DFT results

Q: What does hybrid DFT (HSE06) give for RbMoO3F [P21/m]?
A: The calculated smallest direct gap is 4.77 eV.

Task: estimate the hybrid DFT (HSE06) result for NaSnN [P63mc].
Answer: calculated smallest direct gap 2.17 eV

Task: estimate the hybrid DFT (HSE06) result for CuBe2GaS4 [I-42m].
Answer: calculated smallest direct gap 3.57 eV

Q: What does hybrid DFT (HSE06) give for Sr2SmTaO6 [P21/c] (remark: 4f levels left out)?
A: The calculated smallest direct gap is 5.48 eV.

Q: What does hybrid DFT (HSE06) give for Ca3Zr2TiO9 [P21/c]?
A: The calculated smallest direct gap is 4.77 eV.

Q: What does hybrid DFT (HSE06) give for LiBaLuF6 [P312]?
A: The calculated smallest direct gap is 8.83 eV.

Q: What does HSE06+D3 give for zirconium chloride [P2/c]?
A: The calculated smallest direct gap is 4.88 eV, the density ρ is 2.88 g/cm³ and the ΔE vs. competing phases is -406 meV/atom.
When it is measured, the density is 2.803 g/cm³ (monoclinic, 288 K).

Task: estimate the hybrid DFT (HSE06) result for NaLi2Cu3Te3 [Imm2].
Answer: calculated smallest direct gap 1.82 eV, density ρ 5.58 g/cm³ and ΔE vs. competing phases 37 meV/atom

Task: estimate the hybrid DFT (HSE06) result for SnNBr [Pmmn].
Answer: calculated smallest direct gap 2.40 eV

Task: estimate the hybrid DFT (HSE06) result for PbFCl-type lead fluoride iodide.
Answer: calculated smallest direct gap 2.63 eV

Q: What does r2SCAN+rVV10 give for LaSb2O4I [P4/mmm]?
A: The calculated smallest direct gap is 1.53 eV.

Task: estimate the hybrid DFT (HSE06) result for SrAuH [P4/nmm].
Answer: calculated smallest direct gap 1.32 eV, density ρ 7.64 g/cm³ and ΔE vs. competing phases 84 meV/atom

Q: What does hybrid DFT (HSE06) give for KMn2SbSe [I4mm]?
A: The calculated smallest direct gap is 1.42 eV.

Q: What does hybrid DFT (HSE06) give for zinc antimonite [I222]?
A: The calculated smallest direct gap is 3.47 eV.

Q: What does hybrid DFT (HSE06) give for BaGeP2Se6 [P21]?
A: The calculated smallest direct gap is 2.92 eV.

Q: What does hybrid DFT (HSE06) give for demicheleite-(I) (BiSI) [Pnma]?
A: The calculated smallest direct gap is 2.53 eV.
In the lab, it shows a smallest direct gap of 1.63 eV (room-temperature photoluminescence peak).

Q: What does hybrid DFT (HSE06) give for ordered AgIn0.5Ga0.5S2 [I-4]?
A: The calculated smallest direct gap is 1.83 eV.

Task: estimate the HSE06+D3 result for InGaS3 [Cmc21].
Answer: calculated smallest direct gap 2.99 eV, density ρ 4.34 g/cm³ and ΔE vs. competing phases -10 meV/atom
In experiments on InGaS3 (P61), the band gap is 2.73 eV (imaging spectroscopic ellipsometry).

Task: estimate the hybrid DFT (HSE06) result for sodium cyanate [R3m].
Answer: calculated smallest direct gap 6.11 eV and density ρ 1.86 g/cm³
Experimentally, it has a density of 1.937 g/cm³ (F5_1 type).

Task: estimate the hybrid DFT (HSE06) result for scheelite-type yttrium orthoarsenate.
Answer: calculated smallest direct gap 6.14 eV

Task: estimate the hybrid DFT (HSE06) result for YScBrCl2 [C2/m].
Answer: calculated smallest direct gap 1.29 eV

Q: What does DFT (r2SCAN) give for ScAlO3 perovskite [Pnma]?
A: The calculated smallest direct gap is 5.36 eV.

Q: What does hybrid DFT (HSE06) give for HfSeS [P3m1]?
A: The calculated smallest direct gap is 2.46 eV.

Task: estimate the hybrid DFT (HSE06) result for BaLu2F8 [C2/m].
Answer: calculated smallest direct gap 9.60 eV